crystal & space group & system & expt. & method & remark & result \\
\hline
ZnHgMg$_{2}$Se$_{4}$ & R3m, No. 160 & - & - & DFT-LDA & - & heat of formation -0.8 eV per atom \\
AlCuS$_{2}$ & P6$_{3}$/mmc, No. 194 & +1.2% uniaxial strain along [11-20] & unstrained AlCuS2 (chalcopyrite, I-42d): band gap = 3.5 eV (direct) & HSE06 hybrid DFT & - & theoretical E$_{g}$ 2.4 eV \\
Ti$_{3}$ZrTa$_{4}$Si$_{4}$ & C2/m, No. 12 & - & - & HSE06 hybrid DFT & - & electronic density of states near the Fermi level (within about 0.4 eV) 0.454 states/eV per atom; highest Γ-point phonon frequency of the simulation cell 436.4 cm-1; alloy formation enthalpy from the I4/mmm parent compounds TaTiSi and TaZrSi 11.32 meV atom⁻¹ \\
Nb2WAlC2 & P63mc & - & - & N12 & - & heat of formation -0.5 eV per atom \\
ZrHf$_{5}$O$_{3}$ & P31m, No. 157 & - & - & vdW-DF & - & lowest Γ-point phonon frequency excluding acoustic modes (imaginary reported as negative) 91.07 cm-1 \\
SiCO4 & P1 & - & - & MACE-MPA-0 (machine-learned potential) & - & heat of formation -1.9 eV per atom \\
ZrBa$_{2}$Li$_{2}$S$_{5}$ & C2/m, No. 12 & +1% biaxial strain in the (001) plane & - & r²SCAN+D3(BJ) & - & V/N 23 Å³ per atom \\
Mn$_{2}$SrAs$_{2}$ & P-3m1, No. 164 & on the lattice of SrMn2P2 & unstrained Mn2SrAs2 (trigonal CaAl2Si2-type, P-3m1): ordered moment = 3.6 μB (for Mn, neutron diffraction) & HSE06 hybrid DFT & doubtful: it relaxed to a cell whose proportions differ from the given one's by over 8% & electronic density of states near the Fermi level (within about 0.2 eV) 0.057 states/eV per atom; spin polarization ratio near the Fermi energy -30.07 %; maximum site-projected spin moment 4.540 μ_B \\
CuGePSe & R3m, No. 160 & - & - & DFT-LDA & - & electronic density of states near the Fermi level (within about 0.2 eV) 0.173 states/eV per atom; mean Fermi velocity ⟨v$_{F}$⟩ 4.271 10⁵ m/s \\
Pd$_{3}$Ca$_{2}$Si & R-3m, No. 166 & - & - & rMGGAC & - & electronic density of states near the Fermi level (within about 0.2 eV) 0.258 states/eV per atom \\
MgLa & Cmcm, No. 63 & - & MgLa (Pm-3m): formation enthalpy = -5.7 kcal/mol (298 K) & DFT (PBEsol) & - & heat of formation 0.1 eV per atom \\
InAuTi$_{4}$C$_{2}$ & P-6m2, No. 187 & - & - & r2SCAN meta-GGA & - & theoretical E$_{g}$ 0.0 eV \\
Lu4SnC2Bi & P-6m2 & on the lattice of Lu4SnC2Sb & - & DFT (PBEsol) & without LO-TO splitting & maximum zone-center phonon frequency (no LO-TO splitting) 519 cm-1 \\
AlIn$_{2}$AsSb$_{2}$ & I-4m2, No. 119 & +4.5% biaxial strain in the (001) plane & - & r2SCAN meta-GGA & - & lattice parameter a 4.642 angstrom; length of lattice vector c 17.94 angstrom; mass density 4.940 g/cm^3; average nearest-neighbor distance ⟨d$_{NN}$⟩ 2.722 angstrom; distance from arsenic to the closest atom in its first coordination shell 2.718 angstrom; maximum first-shell As–neighbour separation r$_{max}$ 2.718 angstrom \\
PtPdSe4 & P21/c & - & - & r²SCAN+rVV10 & - & V/N 22 Å³ per atom \\
Pt$_{2}$TiS$_{2}$Se$_{4}$ & C2/m, No. 12 & on the lattice of HfPt2S2Se4 & - & rVV10 & without LO-TO splitting & maximum zone-center phonon frequency (no LO-TO splitting) 282 cm-1 \\